Simulation summary

PBEsol run on Zr2TaRh (P4/mmm) finished: softest optical mode frequency at q = 0 (negative if unstable) = 109.2 cm^-1
r2SCAN run on CoNi5 (11-20) surface (P-6m2), 7.3-Å-thick slab finished: surface energy σ = 2.47 J/m²
HSE06 run on Ag2CdGeTe4 (I-4), neutral Ag vacancy (site 1 of 2), 32-atom cell finished: theoretical largest energy gap near the Fermi level = 0.908 eV, theoretical energy gap between occupied and unoccupied states = 0.000 eV
PBEsol run on SrWO4 (C2/c), Cd substituting for W, 1 in 4 finished: net spin magnetisation per cell = 4 Bohr magnetons, highest spin magnetic moment among all atomic sites = 0.712 Bohr magnetons
LDA run on Ba2Pt3CuGe4 (P-4m2), neutral Ge antisite on the Pt site (Ge_Pt) (5-fold site), calculated in a cell of 30 atoms finished: mean density of states in a window of roughly ±0.4 eV centred on EF = 0.486 states/eV per atom
vdW-DF2 run on delta′-dititanium nitride, Y replacing Ti (Y_Ti), 1 in every 20 substituted (remark: doubtful: it includes the strain energy of another functional's geometry) finished: substitutional energy = 1.11 eV
HISS run on TaWN2 (Cmc21) finished: mean density of states in a window of roughly ±0.2 eV centred on EF = 0.378 states/eV per atom
rVV10 run on VB2F8 (C2/m), neutral Cu at an interstitial site (Cu_i), calculated in a cell of 33 atoms finished: net spin magnetisation per cell = 10 Bohr magnetons, highest spin magnetic moment among all atomic sites = 2.572 Bohr magnetons
LDA run on Cu2AsSe2S (010) surface (Cmc21), 11.0-Å-thick slab finished: mean density of states in a window of roughly ±0.2 eV centred on EF = 0.593 states/eV per atom
r2SCAN run on La2Pt3AuSi4 (P-4m2), neutral Pt antisite on the Si site (Pt_Si) (site 1 of 3), calculated in a cell of 30 atoms finished: mean density of states in a window of roughly ±0.4 eV centred on EF = 0.465 states/eV per atom
PBEsol run on NbNiSi2 (P4/nmm), neutral Si-site vacancy (V_Si) (8-fold site), 32-atom cell, μi = μi(pure element) finished: formation energy E_f = 2.68 eV
PBEsol run on Sc3HfSn2C2 (P3m1) finished: softest optical mode frequency at q = 0 (negative if unstable) = 60.10 cm^-1
LDA run on 6R-tantalum diselenide (R3m) finished: mean density of states in a window of roughly ±0.4 eV centred on EF = 0.563 states/eV per atom
HSE06 run on In4GaAlN6 (R3), neutral In-site vacancy (V_In) (site 2 of 2), calculated in a cell of 24 atoms finished: theoretical energy gap between occupied and unoccupied states = 0.000 eV, net spin magnetisation per cell = 3 Bohr magnetons, highest spin magnetic moment among all atomic sites = 0.563 Bohr magnetons
r2SCAN run on strontium orthostannate (P42/ncm), Re replacing Sr (Re_Sr), 1 in every 8 substituted (remark: doubtful: the cell isn't fully relaxed) finished: net spin magnetisation per cell = 3 Bohr magnetons, highest spin magnetic moment among all atomic sites = 1.575 Bohr magnetons
MACE-MPA-0 (machine-learned potential) run on Cs2AuSb (Cmcm), neutral Sb antisite on the Au site (Sb_Au), 32-atom cell, μi = μi(pure element) finished: formation energy E_f = 0.76 eV
r²SCAN+rVV10 run on Hf3TiS4Se4 (Cm), sheet, 1 ML finished: valence band maximum below the vacuum level = 6.03 eV
r²SCAN-L run on Ba2SrAu (P4/mmm), Cs replacing Ba (Cs_Ba), 1 in every 16 substituted finished: mean density of states in a window of roughly ±0.4 eV centred on EF = 1.073 states/eV per atom
vdW-DF2 run on La3Ni4Ga2 (C2/m) (remark: doubtful: it includes the strain energy of another functional's geometry) finished: formation enthalpy = -0.46 eV atom⁻¹
vdW-DF-cx run on HfIn7Bi8 (C2), distant dopant pair (remark: doubtful: it includes the strain energy of another functional's geometry) finished: binding energy Eb of the defect pair (negative for attraction) = -0.171 eV
PBEsol run on Ti6InSb2 (P-62m), (10-10) surface, 12.5 Å film finished: mean density of states in a window of roughly ±0.2 eV centred on EF = 1.272 states/eV per atom
r²SCAN+rVV10 run on ordered W0.5Mo0.5Se2 (P-6m2) finished: theoretical largest energy gap near the Fermi level = 1.063 eV, theoretical energy gap between occupied and unoccupied states = 1.063 eV [observed: W0.5Mo0.5Se2 (monolayer, P63/mmc): optical gap 1.63 eV (monolayer, 12 K, photoluminescence)]
PET-OMat-S (machine-learned potential) run on Ti5Ga2Sn (Fmmm), Sb substituting for Sn, 1 in 4 finished: substitutional energy = -0.54 eV
optPBE-vdW run on Mg2Zn3S4Se (100) surface (I-4m2), 3.9-Å-thick slab finished: CBM depth below vacuum = 3.62 eV